Simulation summary

[mBEEF] Fe2O4Y (space group C2/m, #12): maximum spin magnetic moment on a single atom = 3.810 μB
[HISS] La2MgMnO6 (space group R-3, #148): maximum spin magnetic moment on a single atom = 2.740 μB
[HSEsol] hexagonal CsVCl3 (space group P63/mmc) (remark: not the ground state): maximum spin magnetic moment on a single atom = 2.638 μB; vs lab value: ordered moment = 1.9 μB (CsNiCl3 type, single crystal, for V, extrapolated to 0 K)
[DFT-PBEsol] B12Np(001) slab (space group Fm-3m, #225), 7.4 Å film (remark: doubtful): maximum spin magnetic moment on a single atom = 2.530 μB
[EV93] rutile-like C4CoN6: maximum spin magnetic moment on a single atom = 0.916 μB; vs lab value: ordered moment = 2.67 μB (for Co, neutron powder diffraction)
[DFT-HSE06] BaO6RuV (space group P312, #149) (remark: not the ground state): maximum spin magnetic moment on a single atom = 1.812 μB, hole effective mass mh* harmonically averaged over directions = 1.224 m_0
[DFT-r2SCAN] ZrVO4 (space group P2/c): maximum spin magnetic moment on a single atom = 0.828 μB
[DFT-PBEsol] RbFeMo2O8 (space group P-3), (10-10) surface, 14.8 Å film (remark: not the ground state): maximum spin magnetic moment on a single atom = 3.875 μB
[DFT-PBEsol] Cl4Pa, (001) slab, about 8 Å thick, with I for the outermost Cl: maximum spin magnetic moment on a single atom = 1.044 μB
[DFT-HSE06] KMnF4 (space group P21/c): maximum spin magnetic moment on a single atom = 3.443 μB; vs lab value: ordered moment = 2.83 μB (for Mn, 1.5 K, neutron powder diffraction)
[DFT-PBEsol] Mn3Ir (space group Pm-3m), (111) surface, 4.1 Å film (remark: doubtful: the cells may be in different spin or electronic states, so their differences needn't come from the stated change): maximum spin magnetic moment on a single atom = 0.000 μB
[r²SCAN+rVV10] N2Sc4Se3 (space group C2/m, #12), neutral Sc vacancy (VSc) (11-fold site), 27-atom cell: maximum spin magnetic moment on a single atom = 0.656 μB
[HISS] Na2O3U(010) slab (space group C2/m, #12), 10.2 Å film: maximum spin magnetic moment on a single atom = 1.651 μB
[DFT-PBEsol] CrKO2(11-20) slab (space group P63/mmc, #194), 4.6 Å film (remark: not the ground state): maximum spin magnetic moment on a single atom = 2.408 μB
[HSE06+D3(BJ)] GdTe3 (space group Cmcm, #63): maximum spin magnetic moment on a single atom = 7.095 μB
[DFT-PBEsol] Fe5Ni2Pt3 (space group P4/mmm, #123), substitutional Pd on the Ni site (PdNi), 25% Pd: maximum spin magnetic moment on a single atom = 2.831 μB
[r²SCAN+rVV10] Cu3Mo2O9 (space group P-1): maximum spin magnetic moment on a single atom = 0.686 μB; vs lab value: Cu3Mo2O9 (monoclinic P2_1/m, P21/m): ordered moment = 0.57 μB (for Cu, 1.6 K, neutron powder diffraction)
[HSEsol] GdLa2O3, (10-10) slab, about 9 Å thick (on the ordered crystal's own axes), with Y for the outermost La: maximum spin magnetic moment on a single atom = 6.987 μB
[BEEF-vdW] CrF6Ge2 (space group P-1, #2), 2D sheet, 2 layers: maximum spin magnetic moment on a single atom = 3.737 μB
[DFT-PBEsol] C2CrTaV(11-20) slab (space group R3m, #160), 7.4 Å film (remark: doubtful): maximum spin magnetic moment on a single atom = 1.133 μB
[DFT-r2SCAN] Fr2VOF5 (space group I4mm), N substituting for O, 1 in 4 (remark: doubtful: the run may have ended in a false, metastable or unconverged electronic or spin state): maximum spin magnetic moment on a single atom = 0.779 μB
[DFT-HSE06] HfMoO4 (space group I41/amd), (110) surface, 3.5 Å film: maximum spin magnetic moment on a single atom = 1.256 μB
[DFT-HSE06] CdCo2F6 (space group P-31m), (10-10) surface, 13.4 Å film: maximum spin magnetic moment on a single atom = 2.737 μB
[r²SCAN+rVV10] CsK2CoO2 (space group I4/mmm), Ba substituting for Cs, 1 in 5: maximum spin magnetic moment on a single atom = 1.785 μB